Co3MoN4 (space group P-43m) / r²SCAN / computed band-gap energy 0.00 eV
KVO<sub>3</sub> (space group Pbcm, No. 57) / HSE / computed band-gap energy 4.65 eV [measured: band gap = 3.1 eV (powder, 295 K, diffuse reflectance)]
Ga2SbAs3 (space group P3m1) / r2SCAN+rVV10 / mass density 5.69 g cm⁻³ / formation energy with respect to competing phases 12 meV atom⁻¹ / cohesive energy 3.29 eV/atom / density of states at the Fermi energy 0.07 per eV per atom
LaSbTe3 (space group Ama2) / r2SCAN+rVV10 / E<sub>f</sub> -1.00 eV/atom
Lu<sub>2</sub>NiO<sub>4</sub> (space group Fd-3m, No. 227) / r2SCAN+U / E<sub>f</sub> -2.93 eV/atom
Cs<sub>3</sub>AuIn<sub>6</sub> (space group Pm-3m, No. 221) / r²SCAN / modulus of rigidity 14 GPa / Young's modulus 33 GPa
zavaritskite (BiOF) (space group P4/nmm) / r²SCAN / optical dielectric constant calculated with r2SCAN 4.57
CoHfS3 (space group P21/m) / HSE06+D3 / atomic volume 19.0 Å³/atom
NbCrPt<sub>5</sub> (space group C2/m, No. 12) / r²SCAN / atomic volume 15.3 Å³/atom
Cs<sub>3</sub>GeTeS<sub>3</sub> (space group C2/m, No. 12) / r²SCAN / E<sub>f</sub> -1.08 eV/atom
Na<sub>2</sub>NbSbO<sub>6</sub> (space group R3, No. 146) / r²SCAN / net spin moment 0.00 Bohr magnetons per atom
Zr<sub>2</sub>Ge<sub>3</sub> (space group Immm, No. 71) / r²SCAN / atomic volume 18.8 Å³/atom
Mo20O49 (space group P1) / r2SCAN+U / modulus of rigidity 25 GPa / Young's modulus 62 GPa
Ti<sub>2</sub>GeO<sub>2</sub> (space group Cmcm, No. 63) / r²SCAN / atomic volume 12.9 Å³/atom
orthorhombic PbF<sub>2</sub> / r²SCAN / atomic volume 16.0 Å³/atom [measured: volume = 15.91 Å³/atom (diffraction)]
C<sub>3</sub>HBN (space group P-3m1, No. 164) / the RPA on formation and cohesion (on r2SCAN's orbitals) / E<sub>f</sub> (RPA) -0.47 eV/atom / RPA cohesive energy 6.14 eV/atom
ZnMo<sub>2</sub>O<sub>5</sub> (space group P3m1, No. 156) / r²SCAN (remark: the magnetic order is undecided) / maximum atomic magnetic moment μ<sub>max</sub> 1.03 μB
NaTlRhMo<sub>2</sub>O<sub>3</sub>(PO<sub>4</sub>)<sub>3</sub> (space group Pmmn, No. 59) / r2SCAN+U / atomic volume 13.2 Å³/atom
K<sub>2</sub>RuO<sub>2</sub> (space group P-42m, No. 111) / r²SCAN / atomic volume 25.7 Å³/atom
CrRe<sub>2</sub>O<sub>2</sub>F<sub>7</sub> (space group C2/c, No. 15) / r2SCAN+U / incompressibility 34 GPa
GdCo (space group I4<sub>1</sub>/amd, No. 141), (001) facet / r²SCAN / surface energy 0.70 J/m2
LuMgTiH<sub>7</sub> (space group P2<sub>1</sub>/c, No. 14) / r2SCAN+rVV10 / E<sub>f</sub> -0.49 eV/atom
LiMnF<sub>4</sub> (space group P2<sub>1</sub>/c, No. 14) / HSE / E<sub>f</sub> -2.87 eV/atom
HfNbSi<sub>2</sub> (space group Pmn2<sub>1</sub>, No. 31) / r²SCAN / E<sub>f</sub> -0.73 eV/atom